Simulation summary

crystal & symmetry & case & method & remark & result & experiment \\
\hline
In$_3$GaP$_4$ & I2$_1$2$_1$2$_1$ & neutral P antisite on the In site (site 2 of 3), supercell of 32 atoms & hybrid DFT (HSE06) & doubtful & net spin magnetic moment per cell 0.000 μ_B & - \\
Ti$_2$Bi & I4/mmm & - & MS1 & - & DOS within ~0.4 eV of E$_F$ 1.103 states/eV per atom & - \\
(11$\bar{2}$0) HgGa$_4$As$_4$S surface & R3m & slab thickness = 8.0 Å & HSEsol & - & electron affinity 3.7 eV & - \\
Pt$_2$PdAl & P4/mbm & Hg at the Al position, 1/8 substitution & SevenNet-0 (machine-learned potential) & doubtful: it relaxed to a cell whose proportions differ from the given one's by over 8% & substitution energy 2.7 eV & - \\
Ag2PdF4 & - & (010) film, about 9 Å thick (on the ordered crystal's own axes), with Br for the outermost F & BLYP & - & electron affinity 4.3 eV & - \\
(010) Pd$_3$CuGa$_2$ surface & Ibam & slab thickness = 13.1 Å & DFT (r2SCAN) & - & DOS within ~0.2 eV of E$_F$ 0.292 states/eV per atom & - \\
strontium yttrium oxide & Fd$\bar{3}$m & Lu at the Y position, 1/8 substitution & DFT-LDA & doubtful: it includes the strain energy of another functional's geometry & substitution energy 0.1 eV & - \\
Ta$_5$W$_3$ & P4/mmm & Sc at the Ta position (site 3 of 3), 1/20 substitution & MACE-MPA-0 (machine-learned potential) & - & substitution energy 1.2 eV & - \\
Nb$_3$S$_4$ & P6$_3$/m & F at the S position (6-fold site), 1/16 substitution & DFT (PBEsol) & - & DOS within ~0.4 eV of E$_F$ 0.421 states/eV per atom & - \\
TaNbW2Se8 & P3m1 & neutral Se vacancy (site 2 of 8), 36-atom cell & r2SCAN+rVV10 & - & mean outward NN displacement Δr around the defect -0.047 Å; largest displacement of a host atom 0.050 Å & - \\
InGa$_3$Al$_3$P$_7$ & R3m & neutral Al monovacancy (site 2 of 3), supercell of 42 atoms & DFT (r2SCAN) & - & mean outward NN displacement Δr around the defect 0.013 Å; largest displacement of a host atom 0.065 Å & - \\
ZrNiCuSi2 & I-4m2 & (100) surface, 5.6 Å film & DFT (r2SCAN) & - & DOS within ~0.2 eV of E$_F$ 0.875 states/eV per atom & - \\
CaLaPdCu & F$\bar{4}$3m & neutral Cu antisite on the Pd site, vs. pure elements, 32 atoms/cell & r2SCAN+SOC & doubtful: it includes the strain energy of another functional's geometry & formation enthalpy 1.3 eV & - \\
Mg4Sn3Ge3O16 & P3m1 & neutral Mg vacancy (site 2 of 4), 26-atom cell, from the pure elements & hybrid DFT (HSE06) & doubtful: it includes the strain energy of another functional's geometry & formation enthalpy 11.1 eV & - \\
Hf4InTe8 & R-3m & - & DFT (r2SCAN) & - & DOS within ~0.4 eV of E$_F$ 0.331 states/eV per atom & - \\
LiNbO3-type zinc metagermanate & - & Se at the O position, 1/24 substitution & DFT-LDA & - & calculated maximum gap around the Fermi energy 0.730 eV; calculated energy gap between occupied and unoccupied states 0.730 eV & - \\
CsCd$_2$BO$_3$Cl$_2$ & R32 & - & PBEsol+D3 & - & Debye temperature derived from elastic moduli 162.2 K & - \\
Hf$_2$Pt$_2$GaBi & I$\bar{4}$2d & - & DFT (PBEsol) & - & enthalpy of formation -0.8 eV/atom & - \\
(110) MnPd$_4$Al$_5$ surface & P4/mmm & slab thickness = 8.5 Å & DFT (PBEsol) & - & net magnetic moment μ 0.3 μB/atom & - \\
Pd$_6$AuZn & P4/mmm & neutral Pd monovacancy (next to 2 Au, 8 Pd and 2 Zn), vs. pure elements, 32 atoms/cell & DFT (r2SCAN) & - & formation enthalpy 1.1 eV & - \\
Sr$_2$Ga$_6$Al$_7$Si & P1 & two solute atoms far from each other & DFT (PBEsol) & - & DOS within ~0.4 eV of E$_F$ 0.296 states/eV per atom; energy of the pair relative to the two isolated defects 0.001 eV & - \\
Mg3Pd2In & P4/mmm & - & HISS & - & calculated energy band gap 0.0 eV & - \\
PtNi$_3$Si$_4$ & P2$_1$/m & Sn at the Si position (next to 6 Ni and 2 Si), 1/16 substitution & DFT (PBEsol) & - & DOS within ~0.4 eV of E$_F$ 0.291 states/eV per atom & - \\
Ru$_3$Ga$_2$Al & - & thin (010)-oriented layer, thickness ≈ 13 Å, indexed as {110} in the underlying cubic cell, Ge substituted for the outermost Ga & DFT (PBEsol) & - & average nearest-neighbor distance 2.573 Å; thickness d from the bottommost to the topmost atom 10.53 Å; distance from a substituted site to the nearest host atom in the film 2.569 Å & - \\
Mg$_3$Y$_3$IrZn$_2$ & P31m & neutral Zn monovacancy, vs. pure elements, 27 atoms/cell & PET-MAD-S 1.6 (machine-learned potential) & - & formation enthalpy 1.2 eV & - \\
2H-niobium diselenide & - & S at the Se position, 1/16 substitution & revTPSS & doubtful: the cells may differ in a second way, such as a distortion that only some of them made, so their differences needn't come from the stated change & DOS within ~0.4 eV of E$_F$ 0.677 states/eV per atom & - \\
(11$\bar{2}$0) lanthanum lutetium oxide surface & P3m1 & slab thickness = 3.7 Å & DFT (PBEsol) & - & ionization potential 4.5 eV & - \\
Ba$_8$Ca & I4/mmm & - & r2SCAN+SOC & - & DOS within ~0.2 eV of E$_F$ 1.482 states/eV per atom & - \\
Y$_2$HoCs$_3$Se$_6$ & C2/m & - & PET-OMat-S+D3(BJ) (machine-learned potential) & - & enthalpy of formation -1.8 eV/atom & - \\
copper(II) selenate & C2/c & - & hybrid DFT (HSE06) & - & calculated maximum gap around the Fermi energy 3.895 eV; calculated energy gap between occupied and unoccupied states 3.895 eV; maximum local spin moment 0.771 μ_B & CuSeO4 (Pnma): ordered moment 0.9 μB (for Cu, give or take 0.1, at 7.2 K, by neutron diffraction, on a powder) \\
(11$\bar{2}$0) PtAgCu$_2$ surface & R$\bar{3}$m & slab thickness = 4.1 Å & PET-OMat-S (machine-learned potential) & - & γ$_{surf}$ 1.5 J m⁻² & - \\
(11$\bar{2}$0) Ga$_3$AlN$_4$ surface & R3m & slab thickness = 7.9 Å & HSEsol+SOC & - & calculated minimum direct band gap 2.908 eV & Ga3AlN4 (alloy, P63mc): band gap 3.95 eV (film, 106 nm, 300 K, spectroscopic ellipsometry) \\